Computed values

Q: What does PBEsol give for cotunnite (PbCl₂) (uniaxial strain ∥ [100]: -1.6%)?
A: The lattice constant a is 7.425 Å, the lattice constant b is 4.521 Å, the lattice constant c is 9.092 Å, the density is 6.052 g/cm³, the mean distance to the nearest neighbour is 2.853 Å and the shortest distance from Cl to its first shell of neighbours is 2.833 Å.
When PbCl2 (Pnma) is measured, a = 7.605 Å (compiled crystal data, on the paper's own axes). When unstrained PbCl2 (cotunnite, Pnma) is measured, the density is 5.98 g/cm³.

Q: What does MS2 give for InGaAlP3 (Imm2)?
A: The hole mass (harmonic mean over directions) is 0.277 m_e.

Q: What does PBE+D3(BJ) give for ScInSe₂Te (R3m, #160) (constrained to the ScGaSe₂Te lattice)?
A: The mean distance to the nearest neighbour is 2.715 Å and the mean distance from the In site to its 6 nearest neighbours is 2.856 Å.

Task: estimate the PBE result for Ni4InGaSn2 (Pmmm) (remark: doubtful: it includes the strain energy of another functional's geometry).
Answer: formation energy -0.1 eV per atom

Q: What does r²SCAN give for ScB₂N₃ (Fmm2, #42)?
A: The hole mass (harmonic mean over directions) is 1.111 m_e.

Q: What does PBEsol give for In2AlAs2Sb (P3m1) (at 2 GPa) (remark: without LO-TO splitting)?
A: The highest zone-center phonon frequency is 315 cm⁻¹.

Q: What does PBE+U give for BaFe₂N₂O₈ (P1, #1)?
A: The volume is 12 Å³ per atom.

Task: estimate the PBEsol result for Mg₃Sb₂P₄ (P4̄3m, #215) ((001) biaxial strain, ε = +2.4%).
Answer: density 3.155 g/cm³, mean distance to the nearest neighbour 2.650 Å, shortest distance from Sb to its first shell of neighbours 2.641 Å, longest distance from Sb to its first shell of neighbours 2.682 Å and strain normal to the (001) plane -2.963 %

Q: What does revTPSS give for HfZrN₂ (P6̄m2, #187) ((112̄0) biaxial strain, ε = +3%)?
A: The density of states within about 0.2 eV of the Fermi level is 0.301 states/eV per atom.

Q: What does r²SCAN give for PbBiSbTe4 (I-4m2) (at 1 GPa)?
A: The volume is 35 Å³ per atom.

Task: estimate the PBE result for CrNbS₄ (P6̄m2, #187) ((0001) biaxial strain, ε = -1%) (remark: doubtful).
Answer: density of states within about 0.2 eV of the Fermi level 0.445 states/eV per atom

Task: estimate the revTPSS result for Ba₃Ti₂ZrO₉ (Cmmm, #65).
Answer: mean electron effective mass 0.63 electron masses

Task: estimate the HSE03 result for frankdicksonite (BaF₂).
Answer: calculated smallest direct gap 8.662 eV
Experimentally, it has a smallest direct gap of 11.0 eV (fluorite, single crystal, Γ15-Γ1 interband transition, above exciton peak, reflection spectra).

Q: What does optB88-vdW give for cubic Laves phase NaPt₂?
A: The shear modulus (Hill average) is 70.83 GPa, the Young's modulus (Hill average) is 179.5 GPa, the elastic constant C11 is 199.2 GPa, the elastic constant C12 is 93.25 GPa, the elastic constant C44 is 86.01 GPa and the Poisson's ratio (Hill average) is 0.267.

Q: What does PBEsol give for CuInAsCl (I2₁2₁2₁, #24) ((001) biaxial strain, ε = +1.2%)?
A: The volume is 24 Å³ per atom.

Task: estimate the PBE+D2 result for CuFeC₂O₆ (R3̄, #148) ((0001) biaxial strain, ε = -0.75%).
Answer: net magnetic moment 0.5 μB per atom

Task: estimate the LDA result for HfZrNb₂W₂ (Pmma, #51).
Answer: density 12.49 g/cm³, mean distance to the nearest neighbour 2.820 Å, lattice constant a 5.408 Å, lattice constant b 5.327 Å, lattice constant c 7.600 Å and mean distance from the Nb site to its 6 nearest neighbours 2.692 Å

Task: estimate the PBE result for Al₆N₅P (P3m1, #156).
Answer: density of states within about 0.4 eV of the Fermi level 0.073 states/eV per atom

Task: estimate the WC result for cubic perovskite BaTiO₃.
Answer: volume 13 Å³ per atom
Measurements on it find a volume of 12.89 Å³/atom (diffraction).

Task: estimate the MACE-MPA-0 (machine-learned potential) result for Ti₂Si₃C₃Sn₂ (R3m, #160).
Answer: lowest optical phonon at the zone centre (negative if imaginary) -65.28 cm⁻¹

Task: estimate the RPBE result for Ti₄CN₃ (Pm3̄m, #221).
Answer: bulk modulus 259 GPa

Task: estimate the LDA result for 1T-PtSe2 (P-3m1) (remark: without LO-TO splitting).
Answer: highest zone-center phonon frequency 220 cm⁻¹

Task: estimate the PBEsol result for L21 TiCo₂Sn (remark: doubtful).
Answer: density of states within about 0.2 eV of the Fermi level 0.422 states/eV per atom and spin polarisation near the Fermi level 35.22 %

Task: estimate the PBE result for InAl₃PSbAs₂ (Amm2, #38).
Answer: volume 26 Å³ per atom

Q: What does PET-MAD-S 1.6 (machine-learned potential) give for Ge₇Si₃ (R3m, #160) (+3% (0001) biaxial strain, out-of-plane dimension fixed)?
A: The energy relative to the unstrained cell is 20.20 meV/atom and the mean in-plane stress, positive in tension is 4.597 GPa.

Q: What does PBEsol give for InAl₃N₄ (P3m1, #156) ((0001) biaxial strain, ε = +2%)?
A: The strain normal to the (0001) plane is -1.225 %.

Q: What does LDA give for CuBe4P3 (P-6m2) (at 1 GPa)?
A: The density of states within about 0.2 eV of the Fermi level is 0.294 states/eV per atom.

Q: What does PBEsol give for VSi (Amm2, #38) (+1% strain along the [001] axis, no transverse cell relaxation)?
A: The density of states within about 0.2 eV of the Fermi level is 0.556 states/eV per atom and the mean Fermi velocity is 4.428 10⁵ m/s.

Task: estimate the MACE-MPA-0 (machine-learned potential) result for Cu₂NiSn (Pm, #6).
Answer: formation energy -0.1 eV per atom
In experiments on Cu2NiSn (alloy, Fm-3m), the formation enthalpy is -56.39 kJ/mol (298 K, tin solution drop calorimetry).

Q: What does PBEsol give for In₄PAsSb₂ (Cm, #8) (remark: doubtful)?
A: The density of states within about 0.2 eV of the Fermi level is 0.038 states/eV per atom.

Task: estimate the HSE06 result for moncheite (PtTe₂).
Answer: calculated band gap 0.0 eV
Experimentally, PtTe2 (1T monolayer, P-3m1) has a band gap of 0.51 eV (monolayer, film, scanning tunneling spectroscopy).

Q: What does PBE give for Hf₂FeRh₅B₂ (P4/mbm, #127)?
A: The largest spin moment on one atom is 3.060 μB.